First-principles data

With WC, we obtain for a neutral palladium vacancy in trigonal HfPd2P2 (P-3m1) (30-atom cell, from the pure elements) (remark: doubtful: it includes the strain energy of another functional's geometry) a formation energy E_f of 1.32 eV.

Calculations on tetragonal Ba2TaO4(001) surface (I4/mmm) (6.6 Å film) with HISS yield a work function Φ of 2.53 eV.

With PBEsol, we obtain for the (110) surface of Au4Al3 (I4/mmm) (9.8 Å film) a work function Φ of 4.72 eV.

Calculations on Ni substituting for Pt (next to 3 Mg and 6 Sn) in MgPtSn (P-62m) (1 in 9) with mBEEF yield a near-Fermi-level density of states (DOS, window half-width ≈ 0.4 eV) of 0.335 states/eV per atom.

Calculations on gold-site nickel (site 2 of 3) in orthorhombic Ba2Au4Ga3Sn (C222) (1 in 12) with HISS yield a near-Fermi-level density of states (DOS, window half-width ≈ 0.4 eV) of 0.351 states/eV per atom.

With v2-sregTM, we obtain for monoclinic IrRhP4 (Pc) (remark: doubtful) a reciprocal of the direction-averaged inverse hole effective mass of 0.337 m₀.

With PBEsol, we obtain for tetragonal Ag2AlBSe4 (I-4) a bulk modulus B of 72 GPa.

Calculations on silver-site titanium in chalcopyrite AgAlS2 (I-42d) (1 in 10) with mBEEF yield a theoretical largest spacing between adjacent energy levels near the Fermi level of 2.079 eV and a theoretical HOMO-LUMO energy gap ΔEHL of 0.000 eV. In the lab, undoped AgAlS2 (I-42d) shows a band gap of 3.13 eV (single crystal, room-temperature gap).

With PBEsol+D3(BJ), we obtain for orthorhombic CsAgSe4(010) surface (P2_12_12_1) (8.9 Å film) (remark: doubtful: it includes the strain energy of another functional's geometry) a surface energy per unit area of 0.56 J m⁻².

With PBEsol, we obtain for SrLaSi3 (Cmcm) a theoretical band gap of 0.00 eV.

With r²SCAN, we obtain for gallium-site lead in trigonal Rh2Ga2Ge (P-3m1) (1 in 12) a near-Fermi-level density of states (DOS, window half-width ≈ 0.4 eV) of 0.442 states/eV per atom.

With PBEsol+D3(BJ), we obtain for rhombohedral Cd3Zn2S2Se3 (R3m) a theoretical band gap of 0.67 eV.